First-principles data

[DFT (PBE)] GeZrO3 (Amm2), fixed GeSnO3 cell (remark: doubtful): calculated lowest direct bandgap = 2.988 eV
[mBJ] strontium copper fluoride SrCuF3 (P2/m): calculated lowest direct bandgap = 3.325 eV
[HSE06@PBE] GeSi5N8 (Pm), (001)-plane biaxial strain: +0.8%: calculated lowest direct bandgap = 5.694 eV
[PBE0@PBE] SnSi2O6 (C222): calculated lowest direct bandgap = 5.915 eV
[DFT (PBE)] SrSeO4 (F-43m), fixed BaSeO4 cell: calculated lowest direct bandgap = 2.873 eV
[HSE06@PBE] Ga2PAs (P3m1), shear strain of +4.5% between the [11-20] and [1-100] directions: calculated lowest direct bandgap = 1.416 eV [expt.: GaP0.5As0.5 (alloy, F-43m): smallest direct gap = 2.04 eV (polycrystal, 1e+17 carriers per cm³, 300 K, electroreflectance)]
[HSE06@PBE] Al6As2PSb3 (Cm), shear strain of +2.25% between the [100] and [010] directions: calculated lowest direct bandgap = 0.987 eV
[vdW-DF] magnesium zinc oxide Mg4ZnO5 (R-3m), under uniaxial strain of -1.5% in the [0001] direction, other dimensions fixed: calculated lowest direct bandgap = 3.951 eV
[HSE06 hybrid DFT] strontium aluminum niobium oxide Sr2AlNbO6 (P4/mmm): calculated lowest direct bandgap = 2.407 eV
[HSE06@PBE] lithium bismuth chloride LiBiCl4, ultrathin sheet: calculated lowest direct bandgap = 4.088 eV
[HSE06@PBE] Cd2In3GaO8 (R-3m), +1.6% biaxial strain in the (0001) plane: calculated lowest direct bandgap = 2.239 eV
[HSE06@PBE] Hg4GeS6 (Cc): calculated lowest direct bandgap = 1.108 eV
[HSE06@PBE] silver gallium aluminum oxide Ag2GaAlO4 (C2/m), pressure: 10 GPa: calculated lowest direct bandgap = 3.051 eV
[DFT (PBE)] LiYHf2O6 (P4/mmm): calculated lowest direct bandgap = 3.360 eV
[PBE+D2] H3OF, ultrathin sheet: calculated lowest direct bandgap = 7.100 eV
[HSE06@PBE] magnesium cadmium selenide MgCd3Se4 (Amm2), uniaxial strain ε = +3% along [100]: calculated lowest direct bandgap = 1.589 eV
[r2SCAN meta-GGA] AlH3 (R-3c): calculated lowest direct bandgap = 3.160 eV [expt.: optical gap = 3.72 eV (powder, UV-vis diffuse reflectance absorption edge)]
[HSE06 hybrid DFT] GeSe, ultrathin sheet, +1% in-plane uniaxial strain perpendicular to the shortest lattice vector: calculated lowest direct bandgap = 1.305 eV
[HSE06 hybrid DFT] rock-salt PbSe (Fm-3m): calculated lowest direct bandgap = 0.677 eV [expt.: smallest direct gap = 0.29 eV (rocksalt, 300 K)]
[HSE06@PBE] Pb2SeTe (R-3m): calculated lowest direct bandgap = 0.788 eV [expt.: PbSe0.5Te0.5 (alloy, Fm-3m): band gap = 0.3 eV (300 K, optical gap)]
[WC] Sn2Cd2S3Se (Cm): calculated lowest direct bandgap = 0.608 eV
[PBE0@PBE] SiO2 (P6422), -2.4% biaxial strain in the (11-20) plane: calculated lowest direct bandgap = 8.509 eV [expt.: unstrained SiO2 (P42/mnm): optical gap = 8.75 eV (single crystal, 290 K, optical absorption threshold)]
[HSE06@PBE] magnesium zinc oxide Mg3ZnO4 (Pmmm), uniaxial strain ε = -2% along [100]: calculated lowest direct bandgap = 5.441 eV
[optB88-vdW] strontium hafnium tin oxide Sr2HfSnO6 (Fm-3m): calculated lowest direct bandgap = 3.847 eV
[PBEsol0] GeSi5 (P3m1), at 3 GPa: calculated lowest direct bandgap = 2.929 eV
[PBE0@PBE] hafnium tin oxide Hf3SnO8 (P-4m2): calculated lowest direct bandgap = 4.688 eV
[HSE06+D4] strontium calcium oxide SrCaO2 (R-3m), uniaxial strain ε = +2.4% along [0001]: calculated lowest direct bandgap = 5.194 eV
[HSE06@PBE] SnGeS2, sheet: calculated lowest direct bandgap = 2.037 eV
[DFT-LDA] InGa2As3 (Imm2) (remark: doubtful: the gap is so narrow that the bands may be crossed or inverted): calculated lowest direct bandgap = 0.056 eV
[HSE06 hybrid DFT] Ga2PSb (P-4m2), fixed Ga2AsSb cell: calculated lowest direct bandgap = 0.650 eV
[GW (G₀W₀@PBE)] LiCl (P63mc), +3% shear strain between [0001] and [11-20]: calculated lowest direct bandgap = 8.891 eV [expt.: unstrained LiCl (rock-salt, Fm-3m): band gap = 9.5 eV (approximate)]
[PBE+D3] silver lithium chloride AgLiCl2 (R-3m): calculated lowest direct bandgap = 3.099 eV